With LDA, we obtain for Ti2ZnN (C2/m) a density of states N(E) averaged over approximately EF ± 0.4 eV of 0.613 states/eV per atom. With PET-OMAD-S (machine-learned potential), we obtain for monoclinic Nb3Mo5 (C2, no. 5) an enthalpy of formation of -0.09 eV/atom. With HSE06+D3(BJ), we obtain for 1T-Gd2CCl2 (P-3m1) a calculated bandgap energy of 1.00 eV. In experiments on Gd2CCl2 (P-3m1), the band gap is 0.39 eV (layered trigonal MXene-type, powder, UV-vis-NIR diffuse reflectance). With PET-OMat-S (machine-learned potential), we obtain for rhombohedral Ni2Ag3 (R-3m, no. 166) an enthalpy of formation of 0.23 eV/atom. With vdW-DF2, we obtain for cubic YAg (Pm-3m, no. 221) a volume of 25.5 Å3/atom. Measurements on YAg (Pm-3m) find a volume of 23.52 Å³/atom (diffraction). With mTASK, we obtain for Ba3WO6 (C2/m) an electron effective mass of 1.01 m0. With r2SCAN, we obtain for Pb3SeTe2 (P-3m1) a minimum optical phonon frequency ω_min at the Γ point (imaginary modes negative) of 18.05 1/cm. Calculations on KAg2RhF6 (R-3) with PET-MAD-S 1.6+D3(BJ) (machine-learned potential) yield an enthalpy of formation of -1.83 eV/atom. With DD-RSH-CAM, we obtain for monoclinic VOCl2Br (C2/m, no. 12) (on the lattice of TaOCl2Br) a calculated lowest direct band-gap energy E_dir of 2.459 eV. Calculations on Ag3AlGa2O6 (C2/m) (+2% uniaxial strain along [001]) with r2SCAN yield a strain energy per atom of 2.362 meV/atom and an axial stress under uniaxial loading (tensile positive) of 3.414 GPa. Calculations on rhombohedral ScAl2Ga2N5 (R3m, no. 160) with PBEsol yield a directionally averaged hole effective mass (harmonic mean) of 0.726 m0, a Hill-averaged shear modulus GH of 70.01 GPa, a Young's modulus (Voigt–Reuss–Hill average) of 186.0 GPa, a stiffness matrix element C11 of 326.1 GPa and a stiffness matrix element C12 of 118.7 GPa. With PET-OMat-S (machine-learned potential), we obtain for tetragonal CaAl2Se4 (I-4, no. 82) a stiffness matrix element C44 of 15.57 GPa, a Voigt-Reuss-Hill Poisson ratio ν_VRH of 0.319, an aggregate compressional wave velocity VP of 3.055 km s⁻¹, a vt (polycrystal) of 1.576 km s⁻¹ and a Debye temperature derived from elastic moduli of 173.2 K. Calculations on triclinic Cs3RbH4Se4 (P1, no. 1) with DD-RSH-CAM yield a calculated bandgap energy of 5.27 eV. Calculations on Ti2CoPb (F-43m) with r2SCAN+SOC yield a magnetic moment per atom of 0.75 μB/atom. Calculations on cubic Nb6IrNi (Pm-3, no. 200) with OFR2 yield an enthalpy of formation of -0.27 eV/atom. Calculations on WMoN2 (P3m1) with PET-MAD-S 1.6 (machine-learned potential) yield an enthalpy of formation of -0.21 eV/atom. With PET-MAD-S 1.6 (machine-learned potential), we obtain for monoclinic Pd6AgAu3Sn2 (Cm, no. 8) a volume of 16.7 Å3/atom. With HSE06, we obtain for monoclinic ordered Mg0.6Zn0.4O (C2/m, no. 12) (+0.75% biaxial strain in the (010) plane) (remark: without LO-TO splitting) a highest phonon wavenumber at q = 0 (without LO–TO splitting) of 570 1/cm. With r2SCAN, we obtain for orthorhombic WAl2 (Cmcm, no. 63) (at 1.5 GPa) a minimum optical phonon frequency ω_min at the Γ point (imaginary modes negative) of 130.7 1/cm. With PBEsol, we obtain for wolframite-type MgMoO4 (P2/c, no. 13) (-1.2% biaxial strain in the (001) plane) a minimum optical phonon frequency ω_min at the Γ point (imaginary modes negative) of 112.4 1/cm, a ⟨ε∞⟩ of 4.932 and a long-wavelength refractive index n∞ averaged over polarisation directions of 2.221. Experimentally, unstrained MgMoO4 (C2/m) has a refractive index of 1.82 (powder, at 589 nm, least principal value, grain immersion in white light). With PBEsol, we obtain for hexagonal Zn6InSn (P-6m2, no. 187) a minimum optical phonon frequency ω_min at the Γ point (imaginary modes negative) of 23.04 1/cm. Calculations on Ge3Si7 (Imm2) with LDA yield a volume of 20.6 Å3/atom. Calculations on rhombohedral Zr2ZnN (R-3m, no. 166) with r2SCAN yield an enthalpy of formation of -1.08 eV/atom. Calculations on In2Au2Pd (P-3m1) with MACE-MPA-0 (machine-learned potential) (remark: doubtful: the cell is unstable against strain in DFT) yield a stiffness matrix element C11 of 80.12 GPa, a stiffness matrix element C12 of 95.84 GPa, a stiffness matrix element C13 of 49.01 GPa, a stiffness matrix element C33 of 114.6 GPa and a stiffness matrix element C44 of 12.53 GPa. With HSE06, we obtain for MgZrTeO6 (P312) (+3% biaxial strain in the (11-20) plane, other dimensions held) a mean nearest-neighbor separation of 1.977 Å, a d_min(Mg–first shell) of 2.185 Å and a longest Mg bond length in the first coordination shell of 2.451 Å. Calculations on orthorhombic Sn3S2Se (Immm, no. 71) with MS1 yield an enthalpy of formation of -0.32 eV/atom. Calculations on Al6PAs5 (P-4m2) with HSE06 yield a calculated lowest direct band-gap energy E_dir of 2.117 eV. Calculations on tetragonal Fr2LuAgI2Br4 (I4/mmm, no. 139) with PBEsol yield a ⟨ε∞⟩ of 4.156, a long-wavelength refractive index n∞ averaged over polarisation directions of 2.039 and a birefringence (ne − no) of 0.102. With HSE06, we obtain for orthorhombic Ti2NbAl2 (Amm2, no. 38) a calculated bandgap energy of 0.00 eV. Calculations on hexagonal BaAuIn (P-6m2, no. 187) (on the lattice of BaPdIn) with PET-MAD-S 1.6 (machine-learned potential) (remark: without LO-TO splitting) yield a highest phonon wavenumber at q = 0 (without LO–TO splitting) of 160 1/cm. Calculations on In3Al2As5 (I-4m2) with PET-OMat-S (machine-learned potential) yield an enthalpy of formation of -0.31 eV/atom. With SOGGA, we obtain for TaWTi2C4 (P3m1) (on the lattice of TaWMo2C4) a density of states N(E) averaged over approximately EF ± 0.2 eV of 0.596 states/eV per atom.